formula  space group  method  average volume per atom [Å³ per atom]  lab value
orthorhombic TaMnP  Pnma  r2SCAN  13.2  -
monoclinic Na₂CeS₃  C2/m  r2SCAN  23.4  -
orthorhombic Tm(SeO₃)Cl  Pnma  r2SCAN  17.9  -
rhombohedral Sr₂Zr₇O₁₆  R3̄  r2SCAN  12.8  -
orthorhombic HfSnO₄  Cmmm  r2SCAN  12.3  -
triclinic SrCaCo(PO₄)₂  P1̄  r2SCAN+U  12.6  -
tetragonal lithium calcium orthosilicate  I4̄2m  r2SCAN  10.2  volume 10.33 Å³/atom (diffraction)
γ′-gallium monoselenide  -  r2SCAN+rVV10  24.6  GaSe (P63/mmc): volume 24.13 Å³/atom (diffraction)
KYW2O8  C2/c  r2SCAN  13.2  volume 13.10 Å³/atom (diffraction)
trigonal Na₂Ba₆Nb₂O₉(PO₄)₂  P3̄m1  r2SCAN  14.8  volume 14.69 Å³/atom (diffraction)
trigonal MgMnTeO₆  P312  r2SCAN+U  10.8  -
orthorhombic Zr₂ZnN  Cmcm  r2SCAN  15.6  -
CaSn(CO3)2  R-3  r2SCAN  13.2  -
monoclinic Ba₂Hf₃O₈  C2/m  r2SCAN  16.4  -
Ba3SrTa2O9  P63/mmc  r2SCAN  16.6  volume 16.34 Å³/atom (diffraction)
monoclinic strontium magnesium diphosphate  P2₁/c  r2SCAN  12.8  volume 12.72 Å³/atom (293 K, diffraction)
monoclinic CuMgInTe₃  Cm  r2SCAN+rVV10  31.0  -
tetragonal Sr₂OTe  P4/nmm  r2SCAN+rVV10  26.8  -
monoclinic EuSnF₇  P2₁  r2SCAN  15.6  volume 15.08 Å³/atom (293 K, diffraction)
trigonal lithium barium orthophosphate  P31c  r2SCAN  14.1  -
monoclinic VP₂O₇  P2₁  r2SCAN+U  12.6  volume 12.38 Å³/atom (diffraction)
Ta2O5  Pbam  r2SCAN  17.3  Ta2O5 (Pmmm): volume 12.73 Å³/atom (diffraction)
tetragonal ScNiC₂  P4/nmm  r2SCAN  10.2  -
tetragonal CoGa₂Se₄  I4̄  r2SCAN  23.9  -
ZnTiN2  Pna21  r2SCAN  12.0  -
tetragonal Cs₂NaAuF₆  I4/mmm  r2SCAN  18.3  -
monoclinic Sr₂MnMoO₆  -  r2SCAN+U  12.8  volume 12.81 Å³/atom (diffraction)
rhombohedral ScInS₂  R3m  r2SCAN  22.7  -
RhSeF  P3m1  r2SCAN+rVV10  16.1  -
Ca2La3Sb3O14  R-3m  r2SCAN  13.9  -
orthorhombic La₆BO₆N₃  Cmcm  r2SCAN  15.7  volume 15.84 Å³/atom (diffraction)
orthorhombic Lu₂ZrO₅  Cmcm  r2SCAN  14.9  -